1. B3 Ba3 Ca2 Cl1 O9 (C2221): DFT (r2SCAN) K_0 71 GPa
2. BaOs2O6 (P-31m): hybrid DFT (HSE06) computed minimum vertical gap between the valence and conduction bands 2.34 eV
3. Cd1 Ho1 Mn1 O6 Sc1 (P4/nmm): r2SCAN+U cell volume per atom 11 Å3/atom
4. Co2 Ge1 Li1 (Fm-3m): DFT (r2SCAN) cell volume per atom 11 Å3/atom; vs measured: volume = 11.41 Å³/atom (diffraction)
5. Fe6 Ga2 Nb3 Zr1 (P3m1), (01-11) surface: DFT (r2SCAN) surface formation energy 2.4 J/m2
6. beta-YbBO3: hybrid DFT (HSE06) computed minimum vertical gap between the valence and conduction bands 4.59 eV
7. Mg1 Mn1 O6 Tc2 (R3): r2SCAN+U (remark: the magnetic order is undecided) net magnetization 0.0 μ_B/atom
8. Co1 H1 O2 (Pnma), (101) surface, without spin polarization: r2SCAN+rVV10 surface formation energy 1.2 J/m2
9. Al2 O6 W1 (P-31m): DFT (r2SCAN) theoretical density 6.63 g cm⁻³, energy relative to competing phases 32 meV atom⁻¹, cohesion energy 6.40 eV per atom
10. rock-salt ScSb (Fm-3m): DFT (r2SCAN) shear modulus μ 41 GPa, E 103 GPa
11. Hf1 Ni1 Te4 (P2/m): r2SCAN+rVV10 net magnetization 0.0 μ_B/atom
12. FeCo3 (P-6m2): OFR2 theoretical density 9.04 g cm⁻³, density of states at the Fermi level 1.05 per eV per atom
13. Ba2 Bi1 Ga1 O5 (P21): r2SCAN+U formation energy from the elements -2.4 eV per atom
14. CaCd2Br6 (P-31m): DFT (r2SCAN) cell volume per atom 30 Å3/atom
15. Ba1 Co2 O5 Ru1 (Cm): r2SCAN+U net magnetization 0.1 μ_B/atom
16. Mn2 Sb2 Ta1 Te4 V3 (P-3m1): r2SCAN+rVV10 formation energy from the elements -0.4 eV per atom
17. SiTeO5 (I-4): r2SCAN+rVV10 cell volume per atom 11 Å3/atom
18. Cd3 Pr1 (Fm-3m), (331) surface: DFT (PBEsol) surface formation energy 0.9 J/m2
19. SrLa2Re4O12 (Pm): hybrid DFT (HSE06) formation energy from the elements -2.2 eV per atom
20. C2 O5 Zr1 (Pnma): r2SCAN+rVV10 net magnetization 0.0 μ_B/atom
21. Mn1 O5 Si1 Sr1 (Cmce): r2SCAN+U cell volume per atom 11 Å3/atom
22. Au1 F6 Hf1 In1 (Fmmm): DFT (r2SCAN) cell volume per atom 15 Å3/atom
23. Ga2 Ni1 S5 Sc1 (R3m): r2SCAN+rVV10 energy relative to competing phases 53 meV atom⁻¹, cohesion energy 4.49 eV per atom, density of states at the Fermi level 0.18 per eV per atom
24. F4 Fe1 Nb1 O2 (P-3): r2SCAN+U+rVV10 cell volume per atom 13 Å3/atom